Simulation summary

We ran PBEsol+DMFT on rhombohedral Zr2IrCo in R-3m and found that its largest lasting magnetic moment of any d shell in the paramagnetic regime is 0.707 Bohr magnetons, its max. instantaneous d moment is 1.523 Bohr magnetons and its ratio of the quasiparticle effective mass to the band mass is 1.689.

When Mo2N in P-31m is calculated with GGA-PBEsol, the electronic DOS in a window of about ±0.2 eV centered on the Fermi energy is 0.634 states/eV per atom, the shear modulus (VRH average) is 138.0 GPa, the Young's modulus (Voigt–Reuss–Hill average) is 362.3 GPa, the C11 is 496.7 GPa, the C12 is 178.3 GPa and the C13 is 282.5 GPa. Experiment gives Mo2N (fcc, Fm-3m) a Young's modulus of 401 GPa (film, nanoindentation).

We ran PBEsol+SOC on trigonal PrAg3Sb2 in P-3m1 and found that its electronic DOS in a window of about ±0.2 eV centered on the Fermi energy is 1.287 states/eV per atom, its maximum atom-resolved spin moment is 1.965 Bohr magnetons and its largest absolute orbital contribution to an atom's magnetic moment is 2.002 Bohr magnetons.

We ran MACE-MPA-0 (machine-learned potential) on tetragonal ZrAu4 in I4/m ((001) in-plane biaxial strain of +2%, no out-of-plane cell relaxation) and found that its ΔE vs. the undeformed cell is 12.86 meV per atom and its half-trace of the in-plane stress tensor (compression negative) is 5.213 GPa.

We ran r2SCAN meta-GGA on rhombohedral CaCu2Al in R-3m (keeping the BaCu2Al lattice) and found that its C13 is -6.36 GPa, its C33 is 37.94 GPa, its C44 is 3.48 GPa and its isotropic Poisson ratio (VRH) is 0.246.

When CsOsF6 in R-3m is calculated with rVV10, the maximum atom-resolved spin moment is 2.191 Bohr magnetons.

When cubic Co7Al in Fm-3m ((001) in-plane biaxial strain of +1.6%, no out-of-plane cell relaxation) is calculated with r2SCAN meta-GGA (remark: doubtful), the ΔE vs. the undeformed cell is 6.395 meV per atom.

We ran GGA-PBEsol on tetragonal Ag2TcFCl5 in I4mm (keeping the K2TcFCl5 lattice) and found that its computed band gap is 0.00 eV.

When trigonal ZrP2O6H2 in P-3m1 (keeping the ZrP2O6F2 lattice) is calculated with rev-vdW-DF2, the C33 is 6.19 GPa, the C44 is 7.52 GPa and the isotropic Poisson ratio (VRH) is 0.211.

When rhombohedral zirconium germanate in R-3m is calculated with LAK, the volume per atom is 10.3 Å3/atom. As measured, ZrGeO4 (I41/a) has a volume of 10.41 Å³/atom (diffraction).

When tetragonal Mn4PdPtNi4 in P4/m is calculated with PET-OMat-S (machine-learned potential), the bulk elastic modulus is 150 GPa.

We ran GGA-PBEsol on rhombohedral Ga3AlBAs5 in R3m and found that its C44 is 41.54 GPa, its isotropic Poisson ratio (VRH) is 0.253, its estimated Vickers hardness (empirical correlation) is 6.841 GPa, its polycrystalline longitudinal sound velocity is 5.266 km s⁻¹, its transverse wave speed c_T in a polycrystalline solid is 3.028 km s⁻¹ and its Θ_D (elastic) is 363.5 K.